First-principles data

bcc Ta(110), 7.0-Å-thick slab / DFT (PBE) / workfunction: 4.77 eV; vs observed: work function = 4.8 eV (bcc, (110) face)
Hf2ZrC3 (Immm), (010) surface, 9.3 Å film / DFT (PBEsol) / workfunction: 4.07 eV